In the lab, BaMnSb2 (I4/mmm) shows an ordered moment of 3.95 μB (for Mn, at 4 K, by neutron diffraction, on a single crystal). Calculations on BaMnSb2 (I4/mmm, tetragonal) (+1% biaxial strain parallel to (001)) with r²SCAN yield a highest spin magnetic moment among all atomic sites of 4.148 μB.

With TPSS, we obtain for LiInO2 (P4/mmm) (started as P4mm) a density of states within about 0.2 eV of the Fermi energy of 0.083 states/eV per atom.

Calculations on ordered Hf0.25Zr0.75O2 (C2/m, monoclinic) (external pressure of 4 GPa) with r²SCAN (remark: doubtful) yield a direction-averaged hole mass m_h (harmonic mean) of 0.705 m_e.

Calculations on a sheet of ordered HfS0.5Se1.5 (strained +6% along both in-plane axes) with GGA-PBE yield an EA of 4.87 eV.

With r²SCAN+rVV10, we obtain for Sn2InTaO6 (P4/mmm, tetragonal) a V/N of 13.5 Å^3/atom.

Calculations on a sheet of MgCdCl4 (+4% uniaxial strain in its plane, at right angles to a shortest lattice vector) with LDA yield a calculated bandgap energy of 3.99 eV.

With PBE+D3, we obtain for alpha-SnO (-2.25% biaxial strain parallel to (001)) a lowest Γ-point phonon frequency excluding acoustic modes (imaginary reported as negative) of 106.8 cm⁻¹.

With vdW-DF2, we obtain for Ti4TaN5 (Immm, orthorhombic) a calculated bandgap energy of 0.00 eV.

Calculations on Y5Co15C4 (P4/mmm, tetragonal) with GGA-PBE yield a V/N of 12.3 Å^3/atom.

With PBE+D3(BJ), we obtain for Zn2SbI (P3m1, trigonal) (cell parameters taken from Zn2AsI) (remark: without LO-TO splitting) a maximum zone-center phonon frequency (no LO-TO splitting) of 274 cm⁻¹.

With rSCAN, we obtain for a sheet of SnSb2S2Te2 (+4% biaxial strain in its plane) (remark: doubtful) an EA of 5.22 eV.

With r²SCAN, we obtain for MgZn2O3 (Imm2, orthorhombic) a first-shell O bond distance (max.) of 1.982 Å.

With GGA-PBEsol, we obtain for YSc2InN4 (R3m, rhombohedral) (remark: doubtful: it includes the strain energy of another functional's geometry) a formation energy of -1.48 eV per atom.

Experimentally, YTiO3 (GdFeO3-type perovskite, Pnma) has a bulk modulus of 163 GPa (isothermal, from high-pressure compression). Calculations on YTiO3 (R3c, rhombohedral) with SevenNet-l3i5 (machine-learned potential) yield a bulk modulus B of 141 GPa.

With PBE+D3(BJ), we obtain for W2Mo2SSe7 (P3m1) (-1% biaxial strain in the (0001) plane) a unit-cell parameter a of 3.230 Å, a c of 25.47 Å, a density ρ of 8.262 g cm⁻³, a mean NN distance of 2.505 Å, a shortest W–neighbor distance in the first coordination shell of 2.416 Å and a first-shell W bond distance (max.) of 2.534 Å.

With LDA, we obtain for PbAs2S4 (Pnma, orthorhombic) (+0.75% biaxial strain parallel to (010)) (remark: doubtful: the k-points may have missed a band edge, or a crossing of bands) a calculated bandgap energy of 0.76 eV.